DFT results

1. La₂GaN₃ (lanthanum gallium nitride) [C2/c]: r2SCAN+rVV10 computed E_gap 2.1 eV
2. 15R-zinc sulphide: HSE06 computed smallest direct band-gap energy Eg,dir 3.48 eV; vs measured: ZnS (sphalerite, F-43m): band gap 3.6 eV (at Γ)
3. Y₃Si₂ (yttrium silicide) [P4/mbm]: r2SCAN+rVV10 (remark: the magnetic order is undecided) magnetization M 0.1 μB per atom
4. perovskite dysprosium indate: r2SCAN+rVV10 static dielectric constant ε0 37
5. Y5HfIr6 [Cmmm]: r2SCAN enthalpy of formation -0.9 eV/atom
6. Zn₃SeS₂ [Cc]: r2SCAN κL along a at 300 K (BTE, r2SCAN) 18.69 W m⁻¹ K⁻¹, lattice thermal cond. κ_latt ∥ b (T = 300 K, r2SCAN, Boltzmann eq.) 16.58 W m⁻¹ K⁻¹, lattice thermal conductivity κL in the c direction at 300 K from the phonon BTE with the r2SCAN functional 18.90 W m⁻¹ K⁻¹, phonon mean free path at which the normalized cumulative κL reaches 0.5 (BTE with r2SCAN, T = 300 K) 215.8 nm, mean κ_lat at 300 K with no phonon–isotope scattering (r2SCAN phonon BTE) 18.80 W m⁻¹ K⁻¹, proportion of the scattering of heat-conducting phonons due to four-phonon processes at 300 K with the r²SCAN meta-GGA 14.3 %
7. ordered Hf₀.₅Ti₀.₅C [R-3m]: the Boltzmann equation for a metal (on r2SCAN's electron-phonon coupling, with PBEsol's spin-orbit correction) r2SCAN electron mean free path at 300 K, including any spin-orbit correction 20.5 nm, intrinsic (phonon-limited) resistivity ρ at 300 K 14.81 μΩ·cm, r2SCAN resistivity of a square wire of width 8 nm at 300 K, including any spin-orbit correction 47.1 μΩ·cm, τ_Drude (300 K, r2SCAN, SOC-corrected where applicable) 25.2 fs, r2SCAN electrical resistivity anisotropy ratio (max/min, including any SOC correction) 1.06, ρph(300 K) along the best-conducting direction (r2SCAN, SOC-corrected where applicable) 14.23 μΩ·cm
8. ordered Mg₀.₂₅Zn₀.₇₅Te [I-42m]: Meep, on r2SCAN with the gap of HSE06 flat-lens zone efficiency at λ = 633 nm 76.5 %
9. Nb₂NiTe₂O₁₀ [P-1]: r2SCAN+U volume 13 Å3/atom
10. AlS [R3m]: Boltzmann equation in r2SCAN+rVV10 off-diagonal fraction κOD/κL at 300 K (BTE, r2SCAN) 0.09 %, lattice thermal conductivity anisotropy ratio κ_max/κ_min at 300 K (BTE, r2SCAN) 22.09, worst-direction phonon thermal conductivity kph at 300 K (Boltzmann transport, r2SCAN) 2.69 W m⁻¹ K⁻¹, mean relative phonon linewidth at 300 K (BTE, r2SCAN) 0.58 %
11. ZnGa2GeN4 [Pmn21]: r2SCAN+rVV10 shear elastic modulus 108 GPa, elastic modulus (E) 274 GPa
12. TlSbF6 [R-3]: r2SCAN+rVV10 magnetization M 0.0 μB per atom
13. CdI2-type tin diselenide: r2SCAN+rVV10 κL along a at 300 K (BTE, r2SCAN) 9.68 W m⁻¹ K⁻¹, lattice thermal cond. κ_latt ∥ b (T = 300 K, r2SCAN, Boltzmann eq.) 9.68 W m⁻¹ K⁻¹, lattice thermal conductivity κL in the c direction at 300 K from the phonon BTE with the r2SCAN functional 1.49 W m⁻¹ K⁻¹, phonon mean free path at which the normalized cumulative κL reaches 0.5 (BTE with r2SCAN, T = 300 K) 31.6 nm, mean κ_lat at 300 K with no phonon–isotope scattering (r2SCAN phonon BTE) 7.09 W m⁻¹ K⁻¹, proportion of heat-carrying phonon scattering due to four-phonon interactions in an r2SCAN BTE calculation at 300 K 5.0 %; vs measured: thermal conductivity 6.9 W/(m K) (single crystal, in the basal plane, 300 K, laser flash), thermal conductivity 0.9 W/(m K) (single crystal, along c, 300 K, laser flash)
14. InAg₂BS₄ [I-4]: HSE06 computed smallest direct band-gap energy Eg,dir 2.43 eV
15. LuNi₂O₄ (lutetium nickel oxide) [Fd-3m]: r2SCAN magnetization M 0.4 μB per atom
16. indium arsenate (InAsO₄) [P2₁/c]: r2SCAN ρ_calc 6.53 g/cm3, ΔE vs. competing phases 98 meV per atom, atomisation energy per atom 4.27 eV/atom
17. Ac₃N₂ (actinium nitride) [R-3m]: r2SCAN magnetization M 0.0 μB per atom
18. CdAlSbTe [Pca21], temperature: 300: r2SCAN lattice thermal conductivity κL in the c direction at 300 K from the phonon BTE with the r2SCAN functional 5.07 W m⁻¹ K⁻¹
19. YZr₄N₄ (yttrium zirconium nitride) [C2/m], spin-orbit: if heavy: isotropic Eliashberg theory in r2SCAN isotropic Eliashberg Tc 7.9 K
20. Cd₃TeSe₂ [Fdd2]: G0W0@r2SCAN, with spin-orbit coupling where it matters, averaged at 300 K, over all directions mean effective mass of conduction electrons from one-shot GW 0.113 m0
21. Sc3SbSe2 [P-3m1]: anisotropic Eliashberg theory in r2SCAN Tc (anisotropic Eliashberg, r2SCAN) 1.8 K
22. InGeTe [R-3m]: HSE06 computed E_gap 0.2 eV
23. PbTi₂O₆ (lead titanium oxide) [Pbcn], (311) surface: r2SCAN surface energy σ 1.0 J m-2
24. CaCdZn₂S₄ (calcium cadmium zinc sulfide) [I-42m]: r2SCAN κL along a at 300 K (BTE, r2SCAN) 4.97 W m⁻¹ K⁻¹, lattice thermal cond. κ_latt ∥ b (T = 300 K, r2SCAN, Boltzmann eq.) 4.97 W m⁻¹ K⁻¹, lattice thermal conductivity κL in the c direction at 300 K from the phonon BTE with the r2SCAN functional 3.58 W m⁻¹ K⁻¹, phonon mean free path at which the normalized cumulative κL reaches 0.5 (BTE with r2SCAN, T = 300 K) 45.5 nm, mean κ_lat at 300 K with no phonon–isotope scattering (r2SCAN phonon BTE) 4.59 W m⁻¹ K⁻¹, proportion of heat-carrying phonon scattering due to four-phonon interactions in an r2SCAN BTE calculation at 300 K 11.3 %